Benchmark for SrC2O2N2 (R3c)

Volume. Calculations give 12.2 Å³/atom with r2SCANh, 12.25 Å³/atom with r2SCAN and 12.47 Å³/atom with HSE06. Measurements give 12.28 Å³/atom (diffraction).